Calculated properties

r²SCAN+rVV10 run on LiSr8Mn15Sb16 (lithium strontium manganese antimonide) in Cm, #8 finished: E_form = -0.67 eV/atom
r2SCAN run on intermetallic Li2AgIn in F-43m, #216 finished: E_form = -0.31 eV/atom
r²SCAN+rVV10 run on CuIn2Se4 (copper indium selenide) in I-4, #82 finished: E_form = -0.50 eV/atom
r²SCAN+rVV10 run on GeI2 in R-3m finished: E_form = -0.30 eV/atom [experiment: GeI2 (P-3m1): formation enthalpy -92 kJ/mol (298 K)]
PBEsol run on V3B2 (vanadium boride) in P4/mbm, #127 finished: E_form = -0.78 eV/atom [experiment: formation enthalpy -303.76 kJ/mol, or -0.62965 eV/atom (298 K)]
r2SCAN run on Zr2GeTe in R3m, #160 finished: E_form = -0.97 eV/atom
HSE06 run on CaIn2O4 (calcium indium oxide) in Pnma, #62 finished: E_form = -2.04 eV/atom
r²SCAN+rVV10 run on RhW7Se16 (rhodium tungsten selenide) in Amm2, #38 finished: E_form = -0.51 eV/atom
r²SCAN+rVV10 run on rock salt ErBi finished: E_form = -1.07 eV/atom [experiment: formation enthalpy -0.933 eV per atom (give or take 0.052, at 300 K, by direct isoperibolic calorimetry)]
r²SCAN+rVV10 run on ScAl7N8 in Cm finished: E_form = -1.66 eV/atom
r2SCAN run on BaAg2SnS4 (barium silver tin sulfide) in I222, #23 finished: E_form = -0.93 eV/atom
r²SCAN+rVV10 run on TaCd7Sn8Sb8As8 in P1, #1 finished: E_form = -0.04 eV/atom
OFR2 run on β-Ta3Ge finished: E_form = -0.29 eV/atom
r2SCAN run on Y7Rh2Te2 (yttrium rhodium telluride) in Imm2, #44 finished: E_form = -0.96 eV/atom
r²SCAN+rVV10 run on Cu2MgSiTeSe3 in Pmn21, #31 finished: E_form = -0.54 eV/atom
r2SCAN run on Ba2Nd2Cu2Ti2O11 in P4/mmm, #123 finished: E_form = -2.92 eV/atom